According to SevenNet-l3i5 (machine-learned potential), MgCd3O4 (space group Pm-3m, cubic) has a bulk modulus K of 130 GPa.
According to WC, hcp hafnium metal (11-20) (9.6 Å film) (remark: doubtful: it includes the strain energy of another functional's geometry) has a surface energy γ of 2.16 J m-2.
At the r2SCAN meta-GGA level, I_Te (next to 3 Cd and 1 Mn) in Cd3MnTe4 (space group Pmm2, orthorhombic) (1 in 16) (remark: doubtful) shows a total spin moment ms of the cell of 0.145 μB and a largest on-site spin moment of 4.360 μB.
According to DFT (PBE), hcp gold (0001) (17.1 Å film) has an electronic density of states near the Fermi level (within about 0.2 eV) of 0.323 states/eV per atom.
At the HSE06 hybrid DFT level, CuCrS2 (space group R3m) shows a largest on-site spin moment of 3.113 μB. Measurements on CuCrS2 (R3m) find an ordered moment of 2.37 μB (for Cr, by neutron diffraction).
According to r2SCAN+rVV10, C15 ZrZn2 (remark: doubtful) has an electronic density of states near the Fermi level (within about 0.4 eV) of 0.914 states/eV per atom.
According to rev-vdW-DF2, GeTe (space group Ibam) has a mean atomic volume of 35.9 Å3/atom. When GeTe (Fm-3m) is measured, the volume is 26.81 Å³/atom (diffraction).
At the optB88-vdW level, a sheet of Bi2OS2 (space group P4/nmm) (1 layer) shows an E_vac − E_CBM of 4.29 eV.
According to MEAM (force field), B2 MgLi (110) (space group Pm-3m, cubic) (9.7 Å film) has a surface energy γ of 0.56 J m-2.
According to rVV10, a 2D sheet of ZrSSe (space group Cm, monoclinic) (1 layer) has an E_vac − E_CBM of 5.29 eV.
At the DFT (PBE) level, FeCoB2 (100) (space group Pmn21, orthorhombic) (9.0 Å film) shows an electronic density of states near the Fermi level (within about 0.2 eV) of 0.619 states/eV per atom, a spin polarization around the Fermi energy of -47.35 % and a largest on-site spin moment of 2.076 μB.
According to DFT (PBE), GaAl4As4P (space group I-4) has a hole effective mass mh* harmonically averaged over directions of 0.238 mₑ.